## tetragonal MgPb4SeS4 in #87
r²SCAN results
clamped-ion dielectric permittivity ε(∞): 11.40

## NiO in Fm-3m, temperature: 300, grain: 20
r²SCAN+U results
remark: without scattering by spins
lattice thermal conductivity along the most conductive direction at 300 K (BTE, r2SCAN+U): 42.03 W/mK
directionally averaged isotopically pure lattice thermal conductivity κ_lat at 300 K from the Boltzmann transport equation with r²SCAN+U: 43.71 W/mK
κL along a at 300 K (BTE, r2SCAN+U): 42.03 W/mK
b-axis κL at 300 K from the phonon BTE with r2SCAN+U: 42.03 W/mK
phonon thermal conductivity in the c direction at 300 K from the BTE with r2SCAN+U force constants: 42.03 W/mK
observed: thermal conductivity = 0.37 W/(cm K) (single crystal, 310 K), thermal conductivity = 30 W/(m K) (300 K)

## orthorhombic Hf4C3 in #65, spin-orbit: if heavy
the Boltzmann equation for a metal (on r²SCAN's electron-phonon coupling, with PBEsol's spin-orbit correction) results
resistivity due to phonon scattering at 300 K, calculated with the r2SCAN functional and any correction for spin-orbit interaction: 34.54 micro-ohm cm
minimum over directions of the phonon-limited resistivity ρ at 300 K (r2SCAN, with SOC correction if any): 30.97 micro-ohm cm
ρ_max/ρ_min over directions (r2SCAN, SOC-corrected where applicable): 1.32
electronic mean free path ℓ at T = 300 K from r²SCAN, with any spin–orbit coupling correction included: 5.9 nm
τ_Drude(300 K): 13.1 fs
300 K resistivity of 8-nm-wide square nanowires from r2SCAN, corrected for spin-orbit interaction where applicable: 51.4 micro-ohm cm

## Hf2TiO6 in P21/c
r²SCAN results
ΔHf: -3.66 eV/atom

## rhombohedral CeBaO3, (12-32) surface plane
r²SCAN results
surface energy σ: 0.98 J m⁻²

## orthorhombic Ti2Bi2O7 in #19
HSE06, on the structure from r²SCAN+rVV10 results
electronic contribution to the relative permittivity at the HSE06 level: 5.97

## cubic Al6ScLu in #225, spin-orbit: if heavy
the Boltzmann equation for a metal (r²SCAN, scaled by Ziman's formula, with PBEsol's spin-orbit correction) results
r2SCAN Ziman electron-phonon resistivity at 77 K, SOC-corrected where applicable: 0.60 micro-ohm cm

## tetragonal ordered Hg0.5Zn0.5I2 in #110
r²SCAN results
magnetization M: 0.00 Bohr magnetons per atom

## tetragonal MgSb2 in #98
a learned potential, on a structure that the potential relaxed and DFT didn't results
mean atomic volume of the structure optimised with a machine-learned potential and not with DFT: 30.12 Å³ per atom
MLIP formation energy (MLIP-relaxed structure, no DFT relaxation): -0.237 eV/atom
ΔE_MLIP vs. competing phases (MLIP-relaxed, not DFT-relaxed): 38 meV per atom

## hexagonal GeTe in #186
derived from Boltzmann transport at a constant relaxation time (r²SCAN's bands fitted to HSE06's, with spin-orbit coupling), and from Boltzmann transport with scattering in proportion to the density of states (r²SCAN's bands fitted to HSE06's, with spin-orbit coupling) results
undoped Seebeck coefficient at 300 K on which both scattering models agree: 0.0 μV/K

## tetragonal LaNaO2 in #141
HSE06 results
calculated E_gap: 4.74 eV

## triclinic Ba(IO3)2·H2O in #2
r²SCAN+rVV10 results
pressure coefficient of the mean refractive index: 21.91 10⁻³ per GPa
maximum stress-optic coefficient: 31.9 per TPa
maximum M2 (longitudinal acoustic mode): 29.28 10⁻¹⁵ s³/kg
highest value of the Brillouin figure n⁷p²/(ρv): 400.1 10⁻⁹ m² s/kg

## orthorhombic Nb3Ag4Sr2O10 in #65
r²SCAN+rVV10 results
ΔHf: -2.38 eV/atom

## monoclinic HgAg2GeTe3S in #8
r²SCAN results
electron-phonon coupling strength calculated with r2SCAN at a hole concentration of 0.05 per atom: 0.40
logarithmic average phonon frequency ω_log at 0.05 holes per atom in r2SCAN: 4.8 meV
Tc (anisotropic, r2SCAN, 0.05 holes/atom): 0.2 K
SC transition temperature (r2SCAN, hole-doped, 0.05 h⁺/atom): 0.2 K

## orthorhombic YLaO3
r²SCAN results
rigidity modulus: 65 GPa
modulus of elasticity: 170 GPa

## orthorhombic Al2Si7C7N2 in #31
r²SCAN results
mean atomic volume: 10.4 Å³ per atom

## Al2Ti2SnSi2O13 in P312, temperature: 300
HSE06 results
c-axis lattice thermal conductivity at 300 K from the Boltzmann transport equation with HSE06: 10.81 W/mK

## InSb in Pbam
r²SCAN+rVV10 results
mean atomic volume: 35.3 Å³ per atom
observed: InSb (F-43m): volume = 33.98 Å³/atom (diffraction)

## 6H-SiC
a model fitted to full electron-phonon transport (PBEsol, on bands fitted to HSE06's, with spin-orbit coupling) results
peak directionally averaged thermoelectric power factor for holes, predicted by a model fit to full matrix elements: 48 μW/(cm K²)

## tetragonal BeOsGe in #107
HSE06 results
calculated direct gap Eg^dir: 2.20 eV

## triclinic GaNi3O7 in #2, gap: HSE06, wavelength: 365, period: 100, width: 30, height: 150
r²SCAN with the gap of HSE06, with independent particles results
refractive index n of the film at 365 nm: 3.41
k_film(365 nm): 0.98

## rhombohedral Bi2TlKTe4 in #166, temperature: 600, bands: hse06, carriers: holes, doping: 19
phonons at Γ and the response to a field (r²SCAN+rVV10) results
static permittivity entered in the AMSET transport calculation: 50.1
effective polar optical phonon energy: 16 meV

## ScSbO4 in Cmmm, temperature: 300
PBEsol results
κL in the highest-conductivity direction (BTE, PBEsol, 300 K): 43.82 W/mK
directionally averaged isotopically pure lattice thermal conductivity κ_lat at 300 K from the Boltzmann transport equation with the PBEsol functional: 29.04 W/mK
four-phonon scattering fraction for heat-carrying phonons at 300 K (BTE, PBEsol): 3.9 %
thermal-conductivity-weighted median phonon mean free path Λ50 at 300 K (Boltzmann transport, PBEsol): 52.3 nm
lattice thermal conductivity along the a axis at 300 K from the Boltzmann transport equation with the PBEsol functional: 25.53 W/mK
lattice thermal conductivity along the b axis at 300 K from the Boltzmann transport equation with PBEsol: 17.33 W/mK

## half-Heusler BiNiLu, (110) surface plane, no spin
r²SCAN results
surface energy σ: 1.27 J m⁻²